Simulation summary

| crystal | space group | system | functional | remark | result | expt. |
|---|---|---|---|---|---|---|
| SrSiF6 | Fm-3m | - | DFT-r2SCAN | - | computed direct band gap 7.968 eV | - |
| monoclinic ordered In$_{0.75}$Ga$_{0.25}$Te$_{0.25}$S$_{0.75}$ | Pm | +0.5% biaxial strain in the (001) plane | revM06 | - | computed direct band gap 3.470 eV | - |
| Rb2Li4PSb | Pmm2, no. 25 | - | DFT-HSE06 | - | computed direct band gap 1.176 eV | - |
| LiAlSe2 | P-4m2 | - | LMBJ | - | computed direct band gap 3.323 eV | LiAlSe2 (Pna21): band gap 3.6 eV (powder, optical band gap) |
| rhombohedral SnHgS$_{2}$ | R3m | - | DFT-r2SCAN | - | computed direct band gap 0.968 eV | - |
| orthorhombic Cu$_{2}$SiS$_{3}$ | Cmc2$_{1}$ | -1% uniaxial strain along [100] | DFT-HSE06 | - | computed direct band gap 2.702 eV; elastic strain energy 0.539 meV/atom; uniaxial stress (+ tensile, − compressive) -0.986 GPa | unstrained Cu2SiS3 (Cc): band gap 2.56 eV (powder) |
| monoclinic Cs$_{2}$AuCuSe$_{2}$ | C2/m | - | DFT-HSE06 | - | computed direct band gap 2.453 eV | - |
| CaPdF6 | Fm-3m | - | DFT-PBEsol | - | computed direct band gap 1.969 eV | - |
| orthorhombic copper sesquioxide | Fdd2 | - | PBE0 | doubtful | computed direct band gap 2.188 eV | - |
| rhombohedral Lu$_{6}$TeO$_{12}$ | R$\bar{3}$ | on the lattice of Y6TeO12 | DFT-PBEsol | - | computed direct band gap 2.500 eV | - |
| 3R-copper indium oxide | - | +3.6% shear strain between [0001] and [1-100] | DFT-HSE06 | - | computed direct band gap 2.645 eV; elastic strain energy 1.059 meV/atom; shearing stress 0.686 GPa | - |
| rhombohedral KLi$_{6}$PO$_{6}$ | R$\bar{3}$m | - | DFT-HSE06 | - | computed direct band gap 5.897 eV | - |
| beta-cristobalite-type germanium(IV) oxide | I$\bar{4}$2d | +1.2% uniaxial strain along [001] | DFT-HSE06 | - | computed direct band gap 6.011 eV; elastic strain energy 0.280 meV/atom; uniaxial stress (+ tensile, − compressive) 0.480 GPa | unstrained GeO2 (rutile, P42/mnm): band gap 4.6 eV (single crystal, spectroscopic ellipsometry) |
| triclinic ordered TiS$_{2}$Br$_{1.5}$Cl$_{0.5}$ | P1 | - | r2SCAN+D3(BJ) | - | computed direct band gap 1.120 eV | - |
| ScAl3N4 | P3m1 | - | GW (G0W0@LDA) | - | computed direct band gap 4.432 eV | - |
| rock-salt strontium monosulfide | Fm$\bar{3}$m | +0.8% uniaxial strain along [111] | rSCAN | - | computed direct band gap 3.387 eV | unstrained SrS (NaCl type, Fm-3m): smallest direct gap 4.83 eV (single crystal, 2 K, direct gap at X point) |